cubic Co2FeSi (space group Fm-3m, No. 225) | r²SCANh | volume per atom: 10.9 Å3/atom
HoVO4 (space group I41/amd) | r2SCAN meta-GGA | volume per atom: 13.1 Å3/atom [lab value: volume = 13.30 Å³/atom (diffraction)]
cubic Ta (space group Im-3m, No. 229) | HSE06+D3 | volume per atom: 17.2 Å3/atom [lab value: volume = 18.01 Å³/atom (diffraction)]
Fe2SiO4 (space group Pnma) | vdW-DF2 | volume per atom: 11.9 Å3/atom [lab value: volume = 10.98 Å³/atom (diffraction)]
monoclinic InCl3 (space group C2/m, No. 12) | PBE+D3 | volume per atom: 27.1 Å3/atom
tetragonal Tl4CdI6 (space group P4/mnc, No. 128) | r²SCAN-L | volume per atom: 39.0 Å3/atom [lab value: volume = 37.20 Å³/atom (293 K, diffraction)]
tetragonal UB4 (space group P4/mbm, No. 127) | vdW-DF-cx | volume per atom: 9.7 Å3/atom [lab value: volume = 9.96 Å³/atom (diffraction)]
orthorhombic TlHgCl3 (space group Pnma, No. 62) | DFT-LDA | volume per atom: 24.6 Å3/atom
orthorhombic Ba3P3O10Cl (space group Pca21, No. 29) | HSE06 hybrid DFT | volume per atom: 16.9 Å3/atom [lab value: volume = 16.64 Å³/atom (293 K, diffraction)]
delta-YH2 (space group Fm-3m) | r²SCAN+D4 | volume per atom: 11.6 Å3/atom [lab value: volume = 11.71 Å³/atom (diffraction)]
cubic UO2 (space group Fm-3m, No. 225) | HSEsol | volume per atom: 13.2 Å3/atom [lab value: volume = 13.63 Å³/atom (diffraction)]
Ta4AlC3 MAX phase | HSEsol | volume per atom: 12.5 Å3/atom [lab value: volume = 12.64 Å³/atom (293 K, diffraction)]
orthorhombic Mn3B4 (space group Immm, No. 71) | revTPSS | volume per atom: 7.8 Å3/atom [lab value: volume = 8.24 Å³/atom (diffraction)]
triclinic Hg7InS6Cl5 (space group P-1, No. 2) | revPBE+D3 | volume per atom: 25.0 Å3/atom [lab value: volume = 25.02 Å³/atom (293 K, diffraction)]
cubic Pd (space group Fm-3m, No. 225) | revTPSS | volume per atom: 14.6 Å3/atom [lab value: volume = 14.71 Å³/atom (diffraction)]
hcp Os | r²SCAN+D4 | volume per atom: 13.9 Å3/atom [lab value: volume = 13.98 Å³/atom (diffraction)]
orthorhombic Dy2S3 (space group Pnma, No. 62) | r²SCANh | volume per atom: 21.4 Å3/atom [lab value: volume = 21.40 Å³/atom (diffraction)]
CaWO4 (space group I41/a) | r²SCAN+D4 | volume per atom: 13.0 Å3/atom [lab value: volume = 13.04 Å³/atom (298 K, diffraction)]
orthorhombic BaFeF4 (space group Cmc21, No. 36) | HSEsol | volume per atom: 14.8 Å3/atom [lab value: volume = 15.33 Å³/atom (diffraction)]
monoclinic NiPS3 (space group C2/m, No. 12) | DFT (PBE) | volume per atom: 21.6 Å3/atom
6H-perovskite Ba3MgSb2O9 | r²SCAN0 | volume per atom: 14.1 Å3/atom [lab value: volume = 14.21 Å³/atom (diffraction)]
hexagonal WC (space group P-6m2) | SCAN | volume per atom: 10.3 Å3/atom [lab value: volume = 10.32 Å³/atom (diffraction)]
monoclinic Pb3Bi(PO4)3 (space group Cc, No. 9) | r2SCAN meta-GGA | volume per atom: 14.9 Å3/atom
KVO3 (space group Pbcm) | revPBE+D3 | volume per atom: 16.1 Å3/atom [lab value: volume = 15.87 Å³/atom (diffraction)]
tetragonal YPO4 | r²SCAN+rVV10 | volume per atom: 11.9 Å3/atom [lab value: volume = 11.87 Å³/atom (diffraction)]
hexagonal Ce3Al (space group P63/mmc, No. 194) | revPBE+D3 | volume per atom: 23.5 Å3/atom [lab value: volume = 29.27 Å³/atom (diffraction)]
monoclinic TeCl4 (space group C2/c, No. 15) | PET-OMat (a learned potential that was trained on PBE), at its own relaxed structure and not DFT's | volume per atom: 38.1 Å3/atom [lab value: volume = 29.59 Å³/atom (173 K, diffraction)]
α-Nb2C (space group Pnma, No. 62) | r2SCAN meta-GGA | volume per atom: 14.1 Å3/atom
rhombohedral BiFeO3 | vdW-DF3-opt2 | volume per atom: 12.3 Å3/atom [lab value: volume = 12.47 Å³/atom (295 K, diffraction)]
CoSb3 (space group Im-3) | HSE06+D3 | volume per atom: 21.8 Å3/atom [lab value: volume = 23.05 Å³/atom (diffraction)]
3R-ZrCl2 | DFT (PBE) | volume per atom: 25.3 Å3/atom [lab value: volume = 21.33 Å³/atom (diffraction)]
α-Bi | r2SCAN meta-GGA | volume per atom: 36.6 Å3/atom [lab value: volume = 35.38 Å³/atom (diffraction)]